Task: estimate the DFT (r2SCAN) result for rhombohedral lanthanum aluminium oxide (remark: doubtful: it includes the strain energy of another functional's geometry).
Answer: energy relative to the I4/mcm structure -0.040 meV/atom

Task: estimate the DFT-PBEsol result for Ga₅P₂As₃ (space group R3m) (uniaxial [112̄0] strain of +0.75%).
Answer: calculated band gap 0.8 eV
In the lab, unstrained GaAs0.6P0.4 (alloy, F-43m) shows a band gap of 1.91 eV (300 K).

Q: What does HSE06@PBE give for Li₂TaNbO₆ (space group R3̄)?
A: The calculated band gap is 4.8 eV.

Q: What does DFT-PBEsol give for one-dimensional long-period superstructure PdCu₃ (space group P4/mmm)?
A: The density of states within about 0.4 eV of the Fermi level is 0.299 states/eV per atom.

Q: What does DFT-PBEsol give for YNi₂P₂ (space group I4/mmm) (in the YNi₂Si₂ lattice)?
A: The density of states within about 0.2 eV of the Fermi level is 0.328 states/eV per atom, the Drude plasma energy (mean over directions) is 4.219 eV, the Drude plasma energy (in the basal plane) is 4.004 eV, the Drude plasma energy (along c) is 4.619 eV, the resistivity times mean free path, ρλ (mean over directions) is 15.03 10⁻¹⁶ Ω m² and the resistivity times mean free path, ρλ (in the basal plane) is 16.93 10⁻¹⁶ Ω m².

Q: What does PBE+D3(BJ) give for platinum disulphide (PtS₂) (space group Pa3̄)?
A: The bulk modulus is 148 GPa.

Q: What does RPBE give for BiSbO₂Te₂ (space group Cmmm) (remark: doubtful: it includes the strain energy of another functional's geometry)?
A: The formation energy is -0.4 eV per atom.

Task: estimate the PW91 result for ZrCrCSi (space group R3m) (P = 6 GPa) (remark: doubtful).
Answer: density of states within about 0.2 eV of the Fermi level 0.492 states/eV per atom

Q: What does DFT (LDA) give for an atomically thin sheet of plumbous oxide (PbO) (-1% in-plane biaxial strain)?
A: The calculated band gap is 2.8 eV.

Q: What does DFT (r2SCAN) give for InGaAlP₃ (space group Cm) (under uniaxial strain of -4.5% in the [010] direction, other dimensions fixed)?
A: The calculated band gap is 1.4 eV.

Task: estimate the DFT-PBEsol result for Cu2AsBr (space group P3m1) (+3% uniaxial strain along [11-20]).
Answer: density of states within about 0.2 eV of the Fermi level 0.343 states/eV per atom, mean Fermi velocity 5.197 10⁵ m/s, energy relative to the unstrained cell 0.982 meV/atom and uniaxial stress, positive in tension 0.553 GPa

Q: What does DFT-PBE give for NaCrTeS₄ (space group P2/m) (uniaxial [010] strain of -4.5%)?
A: The calculated band gap is 0.6 eV.

Task: estimate the DFT-PBEsol result for pyrite-type palladium diselenide.
Answer: density of states within about 0.4 eV of the Fermi level 0.579 states/eV per atom

Q: What does SevenNet-l3i5 (machine-learned potential) give for Ga₄P₃As (space group Pmm2)?
A: The volume is 21 Å³ per atom.

Task: estimate the DFT-PBE result for TaNbAsP (space group Pc) (+0.8% biaxial strain in the (010) plane).
Answer: lattice constant a 4.854 Å, lattice constant b 4.808 Å, lattice constant c 6.315 Å, density 9.271 g/cm³, mean distance to the nearest neighbour 2.574 Å and shortest distance from Ta to its first shell of neighbours 2.580 Å

Q: What does PET-OMat-S (machine-learned potential) give for NbW₂C₂N (space group P3m1)?
A: The volume is 11 Å³ per atom.

Q: What does MACE-MPA-0+D3(BJ) (machine-learned potential) give for Hf₂ZrSSe₅ (space group P3m1) (-1.6% (0001) biaxial strain)?
A: The lowest optical phonon at the zone centre (negative if imaginary) is 18.70 cm⁻¹.

Q: What does PET-OMat-S (machine-learned potential) give for Ag6S2HCl (space group C2)?
A: The lowest optical phonon at the zone centre (negative if imaginary) is -194.9 cm⁻¹.

Task: estimate the DFT-PBEsol result for RuNbO₄ (space group I4̄m2).
Answer: density of states within about 0.2 eV of the Fermi level 0.551 states/eV per atom

Q: What does r2SCAN+D3(BJ) give for WMoS₂Se₂ (space group P3̄m1) (uniaxial [11̄00] strain of -0.5%)?
A: The hole mass (harmonic mean over directions) is 1.129 m_e, the energy relative to the unstrained cell is 0.347 meV/atom and the uniaxial stress, positive in tension is -1.047 GPa.

Q: What does PET-OMAD-S (machine-learned potential) give for Pb₁₀S₉Se (space group C2/m) (uniaxial [001] strain of +3%)?
A: The volume is 26 Å³ per atom.

Task: estimate the DFT-PBE result for a sheet of SnSe2 (+1.2% biaxial strain in its plane).
Answer: mean distance to the nearest neighbour 2.759 Å, height between the outermost atoms 3.162 Å, shortest distance from Sn to its first shell of neighbours 2.759 Å and longest distance from Sn to its first shell of neighbours 2.759 Å

Q: What does optB86b-vdW give for Ge₂SbAlTe₅ (space group P3m1) (+2% (0001) biaxial strain) (remark: doubtful: the gap is so narrow that the bands may be crossed or inverted)?
A: The calculated band gap is 0.1 eV.

Task: estimate the LAK result for Mo₂SSe₂Te (space group P2₁/m) (-1.2% (001) biaxial strain).
Answer: electron effective mass 0.61 electron masses

Task: estimate the DFT-PBEsol result for cubic Ag2O (space group Pn-3m) (+1.6% biaxial strain in the (001) plane, other dimensions held) (remark: without LO-TO splitting).
Answer: highest zone-center phonon 538 cm⁻¹
In experiments on unstrained Ag2O (Pn-3m), the highest zone-centre phonon is 540 cm⁻¹ (powder, 300 K, far-infrared absorption).

Q: What does SCAN give for Ag₂PbAsI (space group P3m1)?
A: The lowest optical phonon at the zone centre (negative if imaginary) is -47.40 cm⁻¹.

Q: What does PBE+D3(BJ) give for W4Se5Te3 (space group Pm) (remark: doubtful)?
A: The electron effective mass is 0.54 electron masses.

Task: estimate the PET-OMat-S (machine-learned potential) result for Ti₃Cr₃Al₂C₄ (space group P3m1).
Answer: elastic constant C44 112.2 GPa, Poisson's ratio (Hill average) 0.233, longitudinal speed of sound in a polycrystal 8.020 km/s, transverse speed of sound in a polycrystal 4.735 km/s and elastic Debye temperature 691.0 K

Task: estimate the PBE+D3(BJ) result for Ti₅SSe₅Te₄ (space group P3m1).
Answer: formation energy -1.0 eV per atom

Task: estimate the DFT-PBE result for AlB2-type vanadium diboride (space group P6/mmm) (remark: without LO-TO splitting).
Answer: highest zone-center phonon 922 cm⁻¹

Task: estimate the DFT-PBEsol result for NaLi₂F₃ (space group P2₁/m).
Answer: energy relative to the P2/m order -21.17 meV/atom

Task: estimate the AM05+U result for BaSrHfTiO₆ (space group Pmmm) (uniaxial [001] strain of -1%).
Answer: calculated smallest direct gap 2.630 eV